First-principles data

Q: What does SOGGA give for Ni8Sn (I4/mmm)?
A: The ΔEf is -0.08 eV per atom.

Task: estimate the DFT-r2SCAN result for MgTiN2 (R-3m) (+3% biaxial strain in the (0001) plane).
Answer: V/N 10.3 Å³ per atom

Q: What does DFT-r2SCAN give for Ti3Pt3Ge2Si (I-4m2)?
A: The hole eff. mass (directional harmonic avg.) is 0.640 m0.

Task: estimate the WC result for LaOs2Si2 (I4/mmm).
Answer: V/N 17.6 Å³ per atom

Q: What does DFT-r2SCAN give for Zr2VS2Se4 (P3m1)?
A: The magnetic moment per atom is 0.12 μB per atom.

Task: estimate the DFT-r2SCAN result for CaCu2Sn (P4/mmm).
Answer: V/N 19.0 Å³ per atom

Task: estimate the HSEsol result for SnZrCl6 (R-3) (in the SnZrBr6 lattice).
Answer: theoretical Eg^dir 3.359 eV

Task: estimate the DFT-PBEsol result for TiCuGaAl (Pmmm) (on the lattice of HfCuGaAl).
Answer: average DOS within approximately ±0.2 eV of the Fermi level 0.479 states/eV per atom and mean Fermi speed 4.430 10⁵ m/s

Task: estimate the DFT-HSE06 result for Li2PbF6 (P-31m).
Answer: theoretical electronic band gap 5.28 eV

Experimentally, CdO (rocksalt, Fm-3m) has a highest zone-centre phonon of 262 cm⁻¹ (infrared measurements).
Q: What does DFT-PBEsol give for cadmium monoxide (CdO) (P6_3mc) (remark: without LO-TO splitting)?
A: The highest-frequency Γ mode without LO–TO splitting is 451 1/cm.

Q: What does rev-vdW-DF2 give for Pb2In2STe4 (P-3m1)?
A: The ΔEf is -0.35 eV per atom.

Task: estimate the PBE0 result for Ga3AlPAs3 (P3m1) (+1% biaxial strain in the (0001) plane).
Answer: theoretical Eg^dir 2.172 eV

Task: estimate the DFT-PBEsol result for CsScS2 (R-3m).
Answer: frequency of the lowest Γ-point optical mode (negative values denote imaginary frequencies) 72.18 1/cm, mean high-frequency relative permittivity 6.162, static refractive index n(0) averaged over directions 2.482 and signed birefringence (nε − nω) -0.234

Q: What does DFT-PBEsol give for Sc2MnNi2Sn (P-3m1) (remark: without LO-TO splitting)?
A: The highest-frequency Γ mode without LO–TO splitting is 266 1/cm.

Q: What does GW (G₀W₀@r²SCAN) give for Cs2TlPO4 (Imm2)?
A: The theoretical Eg^dir is 5.706 eV.

In the lab, SiS2 (I-42d) shows a volume of 21.34 Å³/atom (diffraction).
Task: estimate the DFT-r2SCAN result for silicon(IV) sulfide (SiS2) (Pnnm).
Answer: V/N 17.2 Å³ per atom